Calculated properties

compound	space group	system	experiment	functional	mean atomic volume [Å³/atom]
Cd4Zn2Se3S3	Pc	2 + 2 superlattice	-	DFT (PBEsol)	24.4
CrMo	#67	2:2 superlattice	-	DFT (PBEsol)	13.4
ordered Hf$_{0.5}$Zr$_{0.5}$Ta$_{0.5}$Nb$_{0.5}$Se$_4$	#10	1:1 superlattice	-	rev-vdW-DF2	23.1
ideal beta-cristobalite GeO2	Fd-3m	-	GeO2 (P42/mnm): volume 9.20 Å³/atom (diffraction)	rigid-ion Morse (force field)	20.8